DFT results

| Formula | Symmetry | Case | Functional | Remark | Result | experiment |
|---|---|---|---|---|---|---|
| HfSe2 | No. 61 | - | GGA-PBEsol | - | average volume per atom 21.9 Å³ per atom | - |
| NbHfC2 | No. 187 | - | MACE-MPA-0 (machine-learned potential) | - | average volume per atom 13.6 Å³ per atom | - |
| Mo2VB2 | No. 127 | - | HISS+SOC | - | average DOS within approximately ±0.2 eV of the Fermi level 0.297 states/eV per atom | - |
| anatase-type TaNO | - | +0.75% (001) biaxial strain | r²SCAN | without LO-TO splitting | highest phonon wavenumber at q = 0 (without LO–TO splitting) 794 cm-1 | unstrained TaNO (P21/c): highest zone-centre phonon 835 cm⁻¹ (powder, Raman at ambient conditions) |
| Heusler ScPd2In | Fm-3m | - | HISS | without LO-TO splitting | highest phonon wavenumber at q = 0 (without LO–TO splitting) 214 cm-1 | - |
| AlGa2AgY | No. 22 | - | HSE | - | average volume per atom 19.1 Å³ per atom | - |
| Bi3AsS3Te3 | Pm | on the lattice of Bi3SbS3Te3 | rVV10 | - | calculated VBM–CBM gap 0.23 eV | - |
| CrSbF6 | No. 148 | - | r²SCAN+rVV10 | - | formation enthalpy -2.73 eV atom⁻¹ | - |